| formula | symmetry | case | method | remark | result | expt. |
|---|---|---|---|---|---|---|
| ZnSnO$_3$ (zinc metastannate) | P2/c, no. 13 | - | B3LYP+D3(BJ) | - | calculated widest gap near the Fermi level 1.051 eV; calculated gap between filled and empty levels 1.051 eV | ZnSnO3 (R-3): band gap = 3.7 eV (powder, optical absorption) |
| GaSeTeTl | R3m, no. 160 | - | PBE+D3(BJ) | - | lattice constant a 4.097 Å; lattice constant c 24.81 Å; density 6.642 g/cm³; mean distance to the nearest neighbour 2.664 Å; mean spacing of the layers 8.269 Å | - |
| CeB2C2 | P4/mbm | - | DFT-PBE | - | magnetic moment 0.13 μB per atom | - |
| Ni-Cu compound NiCu$_3$ | Pmmm, no. 47 | (110) surface plane, 6.1 Å slab | PET-OMat-S (machine-learned potential) | - | surface energy 1.60 J/m² | - |
| marcasite-type nickel diarsenide | - | - | DFT-PBE | - | density of states within about 0.2 eV of the Fermi level 0.404 states/eV per atom | - |
| WGeSi | Cmmm | - | DFT-PBEsol | without LO-TO splitting | highest zone-center phonon 403 cm⁻¹ | - |
| GeO$_8$SiSn$_2$ | Cmm2, no. 35 | (010) surface plane, 9.6 Å slab | HSE06@PBE | - | calculated band gap 2.46 eV | - |
| β-molybdenum monoboride | Cmcm, no. 63 | (001) surface plane, 9.2 Å slab | DFT-PBEsol | - | work function 4.40 eV | - |
| CeS (cerium monosulfide) | Fm$\bar{3}$m, no. 225 | (110) surface plane, 22.1 Å slab | DFT-PBE | - | mean distance to the nearest neighbour 2.822 Å; distance between the film's outermost nuclei 20.22 Å; shortest distance between two atoms 2.733 Å | - |
| LiN$_3$Si$_2$ | Cmc2$_1$, no. 36 | (110) surface plane, 13.7 Å slab | DFT-r2SCAN | - | electron affinity 1.56 eV | - |
| ruthenium cobalt nickel silicide RuCoNi$_2$Si$_8$ | P4/mmm, no. 123 | aluminum-on-nickel substitution, 1-in-4 replacement | DFT-r2SCAN | - | density of states within about 0.4 eV of the Fermi level 0.233 states/eV per atom | - |
| GaP (gallium(III) phosphide) | - | - | DFT-r2SCAN | - | shear modulus (Hill average) 56.09 GPa; Young's modulus (Hill average) 139.5 GPa; elastic constant C11 143.3 GPa; elastic constant C12 64.21 GPa; elastic constant C44 70.91 GPa; Poisson's ratio (Hill average) 0.243 | shear modulus = 55.3 GPa (isotropic average of measured elastic constants), Young's modulus = 142.9 GPa (zincblende, isotropic polycrystal average), C11 = 140.5 GPa (zinc blende, 300 K), C12 = 62.53 GPa (single crystal, 300 K), C44 = 70.3 GPa (cubic), Poisson's ratio = 0.307 (zincblende) |
| Ti-Co compound Ti$_3$Co | Pm$\bar{3}$m, no. 221 | - | MEAM (force field) | doubtful: the cell and its end members may not have kept one structure | energy of mixing from Ti and Co in the Fm-3m structure -134.5 meV/atom | - |
| indium gallium sulfide InGa$_3$S$_6$ | R3, no. 146 | germanium-on-indium substitution, 1-in-4 replacement | DFT-PBE | doubtful | net spin moment of the cell 0.249 μB; largest spin moment on one atom 0.038 μB | - |
| Ge4 S1 Se1 Te2 | No. 6 | - | GLLB-SC | - | calculated band gap 1.00 eV | - |
| GaAl2N3 | P63mc | Ge substituting for Al (site 2 of 2), 1 in 16 | DFT-PBE | - | lattice constant a 3.169 Å; lattice constant c 15.38 Å; mean distance from the doped site to its 4 nearest neighbours 1.976 Å; change in volume per atom 1.251 % | - |
| MgCu2-type Al$_2$Sr | Fd$\bar{3}$m, no. 227 | barium-on-strontium substitution, Ba doping level: 6.25% | DFT-PBEsol | - | density of states within about 0.4 eV of the Fermi level 0.505 states/eV per atom | - |
| GeMn$_4$Ru$_2$Si | P$\bar{4}$m2, no. 115 | - | rev-vdW-DF2 | doubtful | density of states within about 0.4 eV of the Fermi level 0.513 states/eV per atom; largest spin moment on one atom 2.596 μB | - |
| rhombohedral Sb | R-3m | (10-11) surface, 3.6 Å film | PET-OMAD-S (machine-learned potential) | - | surface energy 0.26 J/m² | - |
| Co (cobalt) | Fm$\bar{3}$m, no. 225 | (001) surface plane, 19.4 Å slab | DFT-PBE | - | density of states within about 0.2 eV of the Fermi level 1.181 states/eV per atom; spin polarisation near the Fermi level -75.39 %; largest spin moment on one atom 1.844 μB | - |
| Hg$_2$S$_4$SeZn$_3$ | R3m, no. 160 | - | PET-MAD-S 1.6 (machine-learned potential) | - | formation energy -0.64 eV per atom | - |
| tin silicide SnSi$_5$ | Pm, no. 6 | - | DFT-PBEsol | - | mean distance from Sn to its 4 nearest neighbours 2.541 Å | - |
| GeSi2N4 | Pm | - | DFT-PBEsol | - | volume 11.1 Å³ per atom | - |
| Al2CS | R3m | (11-20) surface, 10.4 Å film | DFT-HSE06 | - | calculated band gap 1.71 eV | - |
| Sc-Au-In compound ScAu$_2$In | Fm$\bar{3}$m, no. 225 | (110) surface plane, 9.5 Å slab | DFT-r2SCAN | - | work function 4.23 eV | - |
| niobium tin sulfide NbSnS$_4$ | P2/m, no. 10 | atomically thin sheet, 1L | optB88-vdW | - | formation energy -0.69 eV per atom | - |
| HfS$_3$ (hafnium trisulfide) | P2$_1$/m, no. 11 | atomically thin sheet, 1L | PBE+D3(BJ) | - | formation energy -1.31 eV per atom | - |
| iron cobalt boride FeCoB$_2$ | Amm2, no. 38 | (010) surface plane, 4.3 Å slab | DFT-PBE | - | mean distance to the nearest neighbour 1.933 Å; distance between the film's outermost nuclei 2.831 Å; shortest distance between two atoms 1.769 Å | - |
| titanium niobium nitride TiNbN$_2$ | P$\bar{6}$m2, no. 187 | (11$\bar{2}$0) surface plane, 8.8 Å slab | DFT-PBEsol | - | density of states within about 0.2 eV of the Fermi level 0.585 states/eV per atom; spin polarisation near the Fermi level 16.48 %; largest spin moment on one atom 0.439 μB | - |
| SnGe3 | R3m | (11-20) surface, 6.3 Å film, hydrogen-capped | PBE+D3(BJ) | - | electron affinity 3.40 eV | - |
| lanthanum ruthenium phosphide LaRu$_2$P$_2$ | I4/mmm, no. 139 | (100) surface plane, 8.1 Å slab | DFT-PBE | - | surface energy 1.55 J/m² | - |
| La3Sc2InN6 | P3m1 | neutral Cu interstitial, 36-atom cell, from the pure elements | MACE-MPA-0 (machine-learned potential) | - | formation energy 2.68 eV | - |